Benchmark for Ag2TiI6O18 (R-3)

Volume. Calculations give 14.46 Å³/atom with DFT (r2SCAN). Measurements give 14.42 Å³/atom (293 K, diffraction).